Calculated properties

Task: estimate the GGA-PBEsol result for ZnO (biaxially strained by -0.8% in the (10-10) plane).
Answer: average volume per atom 11.7 Å^3/atom
As measured, unstrained ZnO (P63mc) has a volume of 11.90 Å³/atom (298 K, diffraction).

Task: estimate the PET-MAD-S 1.6 (machine-learned potential) result for Cu2SnTe3 in Imm2 (+1.6% biaxial strain in the (001) plane).
Answer: average volume per atom 29.1 Å^3/atom

Task: estimate the LDA result for CaBa2Sb2 in P-3m1.
Answer: average volume per atom 38.1 Å^3/atom

Task: estimate the r2SCAN+D3(BJ) result for VZrI6 in P-31m (remark: not the ground state).
Answer: average volume per atom 38.0 Å^3/atom

Q: What does OFR2 give for HfCu4Zn in F-43m?
A: The average volume per atom is 13.2 Å^3/atom.

Task: estimate the HSE06+D3(BJ) result for ScBrI2 in Cm.
Answer: average volume per atom 40.0 Å^3/atom

Q: What does HISS+SOC give for Ca4GeSe5 in I4?
A: The average volume per atom is 25.8 Å^3/atom.

Q: What does SevenNet-0 (machine-learned potential) give for CrMoV2 in Cmmm?
A: The average volume per atom is 13.5 Å^3/atom.

Q: What does PET-OMat-S (machine-learned potential) give for Sc2NiAl in P4/mmm?
A: The average volume per atom is 17.7 Å^3/atom.

Q: What does r2SCAN+rVV10 give for CaBa2SeO6 in Fm-3m?
A: The average volume per atom is 13.6 Å^3/atom.

Task: estimate the BEEF-vdW result for CuHfSc2 in P4/mmm ([001] axis strained uniaxially by +0.5%).
Answer: average volume per atom 20.3 Å^3/atom

Q: What does r²SCAN give for A15 V3Ge in Pm-3n ([110] axis strained uniaxially by +1.2%)?
A: The average volume per atom is 13.3 Å^3/atom.
In experiments on unstrained V3Ge (Pm-3n), the volume is 13.69 Å³/atom (diffraction).

Task: estimate the r2SCAN+D3(BJ) result for HgSbP in Cm ([010] axis strained uniaxially by +0.8%).
Answer: average volume per atom 28.1 Å^3/atom

Task: estimate the r²SCAN result for CaLa2Au in R-3m.
Answer: average volume per atom 37.3 Å^3/atom

Task: estimate the PET-OMat-S (machine-learned potential) result for Mo2Ta3 in I4/mmm.
Answer: average volume per atom 17.1 Å^3/atom

Task: estimate the r2SCAN-L result for MoTiSi4C6 in Pmm2.
Answer: average volume per atom 11.2 Å^3/atom